Task: estimate the HSE result for GaAl3AsSb3 (Amm2) (P = 2 GPa).
Answer: computed Eg (direct) 0.593 eV

Task: estimate the PBEsol+D3(BJ) result for MgCd3Zn3S7 (R3m) (fixed MgCd3Zn3Se7 cell).
Answer: computed Eg (direct) 1.141 eV

Task: estimate the DD-r2SCANH result for Sn2Pb2STe2Se (Pm).
Answer: computed Eg (direct) 1.252 eV

Task: estimate the SOGGA11-X result for KNa2YCl6 (R3).
Answer: computed Eg (direct) 8.521 eV

Q: What does MS0 give for AgMn2InTe4 (I-42m)?
A: The computed Eg (direct) is 1.427 eV.

Task: estimate the HSE result for lanthanum fluoride sulfide (R-3m).
Answer: computed Eg (direct) 3.950 eV
When LaSF (P4/nmm) is measured, the band gap is 2.8 eV (optical absorption edge).

Task: estimate the evGW0@r2SCAN result for GaAl3N4 (P-43m) (+1.5% biaxial strain in the (001) plane).
Answer: computed Eg (direct) 4.869 eV
In the lab, Al0.75Ga0.25N (alloy, wurtzite, P63mc) shows a band gap of 5.25 eV (film, 300 K, deep-UV photoluminescence).

Q: What does GLLB-SC give for HP1-silicon disulfide (P2_1/c) (P = 2 GPa)?
A: The computed Eg (direct) is 5.036 eV.

Task: estimate the HSE03 result for CsYSe2 (R-3m).
Answer: computed Eg (direct) 3.233 eV

Q: What does HSE give for Ga7P3As3Sb (R3m) (+2.4% [0001] uniaxial strain)?
A: The computed Eg (direct) is 0.365 eV.

Task: estimate the HSE result for AlB3N4 (Pm) (uniaxial ε_[001] = -1.5%, ε⊥ = 0).
Answer: computed Eg (direct) 5.007 eV

Q: What does TASK give for Sr4ZnCdBi4 (Cm)?
A: The computed Eg (direct) is 0.867 eV.